compound & space group & system & method & result & expt. \\
\hline
rock-salt zinc oxide & Fm$\bar{3}$m, cubic & -0.8% biaxial strain in the (001) plane & GLLB-SC & calculated lowest direct bandgap 3.430 eV & unstrained ZnO (P63mc): band gap 3.37 eV (powder, 10 K, photoluminescence) \\
Al$_8$CuRh$_2$Ti & Cmmm, orthorhombic & - & PET-OMAD-S (machine-learned potential) & formation enthalpy -0.33 eV atom⁻¹ & - \\
PbSiP$_2$ & P3m1, trigonal & -1.5% biaxial strain in the (0001) plane, other dimensions held & PBE+D3(BJ) & mean nearest-neighbour distance 2.337 Å; shortest Si nearest-neighbour distance 2.203 Å; maximum first-shell bond length around silicon 2.319 Å & - \\
orthorhombic platinum monogermanide & - & +0.5% biaxial strain in the (001) plane & PBE & DOS within ~0.2 eV of E$_F$ 0.272 states/eV per atom; strain energy per atom 0.588 meV/atom; average in-plane stress (tensile positive) 1.027 GPa & - \\
tetragonal WO3 & P4/ncc & - & PBE & ΔE (vs. P$\bar{4}$21m phase) 3.97 meV/atom & - \\
RuHfSr$_2$O$_6$ & I4/m, tetragonal & -1% biaxial strain in the (100) plane & PBE & calculated band gap 0.00 eV & - \\
CdZn2S2Te & Imm2 & on the lattice of MgZn2S2Te & PBEsol & electron band mass 0.10 m_e & - \\
copper(I) oxide & Pn$\bar{3}$m, cubic & - & PET-OMAD-S (machine-learned potential) & Voigt–Reuss–Hill shear modulus 3.92 GPa; aggregate Young's modulus Y (VRH) 11.63 GPa; stiffness matrix element C11 124.9 GPa; stiffness matrix element C12 124.3 GPa; stiffness matrix element C44 11.72 GPa & shear modulus 10.3 GPa (single crystal, ultrasonic), Young's modulus 30.12 GPa (cuprite, 293 K), C11 121 GPa, C12 105 GPa, C44 10.9 GPa (cubic) \\